When ZrSrO3 (Pnma) is measured, the volume is 13.79 Å³/atom (diffraction).
Q: What does rigid-ion Morse (force field) give for tetragonal ZrSrO3 [No. 140]?
A: The atomic volume is 14.1 A^3/atom.

Q: What does PET-OMat-S+D3(BJ) (machine-learned potential) give for In4GaP5 [Cm] (-3% biaxial strain in the (010) plane)?
A: The atomic volume is 23.5 A^3/atom.

As measured, AlNi (Pm-3m) has a volume of 11.96 Å³/atom (diffraction).
Q: What does r²SCAN give for AlNi [No. 198]?
A: The atomic volume is 12.0 A^3/atom.

Task: estimate the GGA-PBEsol result for AlHf5SiC3 [No. 160] (+1% biaxial strain in the (0001) plane).
Answer: atomic volume 15.3 A^3/atom

Experiment gives AgTe (Pnma) a volume of 25.74 Å³/atom (diffraction).
Q: What does PET-MAD-S 1.6 (machine-learned potential) give for AgTe [No. 216]?
A: The atomic volume is 30.6 A^3/atom.

Task: estimate the r²SCAN result for HfAgGa2 [P4/mmm].
Answer: atomic volume 17.1 A^3/atom

Task: estimate the GGA-PBEsol result for Hf3N2O3 [No. 63] (-1.5% uniaxial strain along [100]).
Answer: atomic volume 13.8 A^3/atom

Task: estimate the GGA-PBEsol result for HfTi7Si8 [Pm] (-1.5% biaxial strain in the (001) plane).
Answer: atomic volume 14.6 A^3/atom

As measured, Zn2SiO4 (R-3) has a volume of 12.46 Å³/atom (diffraction).
Task: estimate the r²SCAN result for Zn2SiO4 [No. 122].
Answer: atomic volume 11.4 A^3/atom

Task: estimate the r²SCAN result for PdNiSi2 [Pmc21].
Answer: atomic volume 13.3 A^3/atom

Q: What does GGA-PBEsol give for La2ScGaO6 [Fm-3m] (at 15 GPa)?
A: The atomic volume is 11.4 A^3/atom.

Task: estimate the MACE-MPA-0 (machine-learned potential) result for RuPtNi2Ge4 [Pm] (+1.2% biaxial strain in the (001) plane).
Answer: atomic volume 15.2 A^3/atom

Task: estimate the MACE-MPA-0 (machine-learned potential) result for ordered Mg0.5Zn0.5O [No. 156] (P3m1 order with 33% unlike pairs).
Answer: atomic volume 12.3 A^3/atom

In the lab, NbN (Fm-3m) shows a volume of 10.50 Å³/atom (diffraction).
Task: estimate the GGA-PBEsol result for NbN [Fm-3m].
Answer: atomic volume 10.5 A^3/atom

Experimentally, unstrained AlN (P63mc) has a volume of 10.43 Å³/atom (diffraction).
Q: What does GGA-PBEsol give for rock-salt AlN (-2% biaxial strain in the (001) plane)?
A: The atomic volume is 8.1 A^3/atom.

Q: What does GGA-PBE give for Y2O2Se [P-3m1]?
A: The atomic volume is 17.5 A^3/atom.

Q: What does vdW-DF2 give for B2NSb [No. 187] (remark: doubtful: it relaxed to a cell whose proportions differ from the given one's by over 8%)?
A: The atomic volume is 18.8 A^3/atom.

Q: What does GGA-PBEsol give for Te2MoO9 [P-3m1] (at 6 GPa)?
A: The atomic volume is 13.2 A^3/atom.

Task: estimate the r2SCAN+D3(BJ) result for CuLiCl2 [No. 166].
Answer: atomic volume 16.2 A^3/atom

When NiTiSi (Pnma) at ambient pressure is measured, the volume is 13.19 Å³/atom (diffraction).
Task: estimate the GGA-PBEsol result for orthorhombic NiTiSi (at 9 GPa).
Answer: atomic volume 12.3 A^3/atom

Task: estimate the GGA-PBEsol result for pyrochlore Sn2Bi2O7 [No. 227] (+1.5% biaxial strain in the (001) plane).
Answer: atomic volume 13.9 A^3/atom

Q: What does SevenNet-0+D3(BJ) (machine-learned potential) give for H12CuGeN2O6 [P-1] (remark: doubtful: it relaxed to a cell whose proportions differ from the given one's by over 8%)?
A: The atomic volume is 7.0 A^3/atom.

In experiments on ZnRbF3 (P63/mmc), the volume is 14.50 Å³/atom (diffraction).
Q: What does GGA-PBEsol give for cubic ZnRbF3?
A: The atomic volume is 13.8 A^3/atom.

Experimentally, InAs (F-43m) has a volume of 27.79 Å³/atom (diffraction).
Q: What does GGA-PBEsol give for NaCl-type InAs?
A: The atomic volume is 22.6 A^3/atom.